First-principles data

## Sn3PtS7Se [R3m]
DFT (PBEsol) results
remark: doubtful
electron effective mass: 0.50 m_e

## rhombohedral Y3ScO6 [R3], (10-10) biaxial strain, ε = +0.5%
DFT (PBEsol) results
calculated band gap: 4.54 eV

## ZrS2, sheet, -1.5% uniaxial strain along a shortest lattice vector
DFT-LDA results
lowest optical phonon at the zone centre (negative if imaginary): 160.9 cm⁻¹

## trigonal Mo2S2SeTe [P3m1]
HSE06 hybrid DFT results
calculated smallest direct gap: 1.584 eV

## hexagonal Al3Ta3N8 [P-6]
SevenNet-l3i5 (machine-learned potential) results
lowest optical phonon at the zone centre (negative if imaginary): 50.96 cm⁻¹

## cubic Cr3Ge [Pm-3m]
DFT (PBEsol) results
density: 7.992 g/cm³
mean distance to the nearest neighbour: 2.561 Å
lattice constant a: 3.622 Å
mean distance from the Cr site to its 12 nearest neighbours: 2.561 Å
expt.: Cr3Ge (cubic, Pm-3n): density 7.68 g/cm³ (theoretical)

## rhombohedral Cs2Cd2Br3F3 [R-3m]
DFT (PBEsol) results
formation energy: -1.82 eV/atom

## monteponite (CdO), uniaxially strained by -0.8% along [110]
PET-OMat-S (machine-learned potential) results
remark: without LO-TO splitting
highest zone-center phonon: 241 cm-1
expt.: unstrained CdO (rocksalt, Fm-3m): highest zone-centre phonon 262 cm⁻¹ (infrared measurements)